Within r2SCAN+D3(BJ), alpha-KrF₂ (I4/mmm, #139) is found to have a mean electron mass of 1.08 m_e. Within rVV10, NaLiV2S4 (P-3m1) (on the lattice of NaLiTa2S4) is found to have an elastic constant C33 of 109.0 GPa, an elastic constant C44 of 30.85 GPa, a Poisson's ratio (Hill average) of 0.197, a longitudinal speed of sound in a polycrystal of 5.884 km/s, a transverse speed of sound in a polycrystal of 3.615 km/s and an elastic Debye temperature of 461.5 K. Ga₂F₃ (C2/m, #12) (at 16 gigapascals) was studied in PBEsol0, where its calculated band gap equals 3.03 eV. CaCd5As4 (P-3m1) (on the lattice of CaMg5As4) was studied in BLYP, where its density of states within about 0.2 eV of the Fermi level equals 0.162 states/eV per atom. CuFeBi (P4/nmm, #129) (+0.8% [001] uniaxial strain) was studied in DFT-LDA, where its calculated band gap equals 0.00 eV. Ga₃In₂N₄Sb (Cm, #8) was studied in r2SCAN meta-GGA, where its density equals 6.515 g/cm³, its mean distance to the nearest neighbour equals 2.063 Å, its lattice constant a equals 11.67 Å, its lattice constant b equals 3.495 Å, its lattice constant c equals 8.859 Å and its β of the conventional cell equals 119.6 °. Within r2SCAN meta-GGA, Ga₆AlN₃As₄ (Imm2, #44) is found to have a lattice constant a of 3.683 Å, a lattice constant b of 3.686 Å, a lattice constant c of 35.52 Å, a density of 5.421 g/cm³ and a mean distance to the nearest neighbour of 2.202 Å. V₅Ru₄Co (P4/mmm, #123) was studied in BEEF-vdW, where its density of states within about 0.2 eV of the Fermi level equals 1.444 states/eV per atom, its spin polarisation near the Fermi level equals 25.46 % and its largest spin moment on one atom equals 1.296 μB. Within DFT (PBEsol), Ag7Pb3 (C2/m) is found to have a volume of 20.0 Å³/atom. Within MGGAC, Se₃Te₂ (Cc, #9) ((001) biaxial strain, ε = +2.4%) is found to have a mean electron mass of 0.56 m_e. Within DFT (PBEsol), B2SbAs (Cm) (+3% uniaxial strain along [100]) is found to have a mean electron mass of 0.29 m_e. Within r2SCAN meta-GGA, Sn₂ZnSSe₂ (Cmc2₁, #36) (constrained to the Cd₂ZnSSe₂ lattice) is found to have a density of states within about 0.4 eV of the Fermi level of 0.132 states/eV per atom. Ti₈CoZn₃ (P4/mmm, #123) (+4.5% shear deformation between [110] and [001]) was studied in PBEsol+DMFT, where its calculated band gap equals 0.00 eV. Within PET-OMat-S (machine-learned potential), Ti₄RuAl₅ (P4/mmm, #123) is found to have a lowest optical phonon at the zone centre (negative if imaginary) of 78.22 cm⁻¹. In the lab, Cd2InSbO6 (rhombohedral Mg3TeO6 type, R-3) shows a density of 7.01 g/cm³ (X-ray density). Within HSE06 hybrid DFT, Cd₂InSbO₆ (R3, #146) is found to have a lattice constant a of 5.545 Å, a lattice constant c of 14.16 Å, a density of 7.365 g/cm³, a mean distance to the nearest neighbour of 2.052 Å, a shortest distance from Sb to its first shell of neighbours of 1.981 Å and a longest distance from Sb to its first shell of neighbours of 2.009 Å. Within r2SCAN meta-GGA, Ta₂VFe₃ (R3̄m, #166) ((0001)-plane biaxial strain: +4.5%, cell clamped out of plane) (remark: doubtful) is found to have a density of states within about 0.2 eV of the Fermi level of 0.776 states/eV per atom, a spin polarisation near the Fermi level of 26.71 %, a largest spin moment on one atom of 2.627 μB, an orbital moment of the most magnetic element of 0.050 μB, an energy relative to the unstrained cell of 68.34 meV/atom and a mean in-plane stress, positive in tension of 15.66 GPa. ZnCd₇SeTe₇ (Pmm2, #25) was studied in LMBJ, where its calculated smallest direct gap equals 1.589 eV. In the lab, GaTe0.5Se0.5 (alloy, monoclinic, C2/m) shows a band gap of 1.8 eV (nanostructure, photoluminescence). Within HSE06+D3, ordered GaTe₀.₅Se₀.₅ (P3̄m1, #164) (at 4 gigapascals) is found to have a calculated smallest direct gap of 1.062 eV. Experimentally, Mg2PN3 (Cmc21) has a band gap of 5.0 eV (powder, diffuse reflectance). Mg₂PN₃ (Cmce, #64) was studied in HSE06 hybrid DFT, where its calculated band gap equals 4.58 eV. Experiment gives SnO2 (P42/mnm) an electron mass of 0.3 m_e (density-of-states). Within r2SCAN meta-GGA, SnO₂ (P6₂22, #180) is found to have a mean electron mass of 0.36 m_e. Within OFR2, Sr2PtCoSi2 (P-4m2) (-1.6% biaxial strain in the (001) plane) is found to have a volume of 22.9 Å³/atom. Within HSE06+D3, C₅H₁₀N₂O₇P₂ (P1̄, #2) (remark: doubtful) is found to have a mean electron mass of 7.30 m_e. Cr₂Mn (C2/m, #12) ((010) biaxial strain, ε = +1.5%) was studied in r2SCAN meta-GGA, where its longest distance from Cr to its first shell of neighbours equals 2.453 Å and its strain normal to the (010) plane equals -0.962 %. Experiment gives Ag3Sn (Pmmn) a volume of 18.49 Å³/atom (diffraction). Within DFT (PBEsol), Ag₃Sn (P6₃/mmc, #194) is found to have a volume of 18.2 Å³/atom.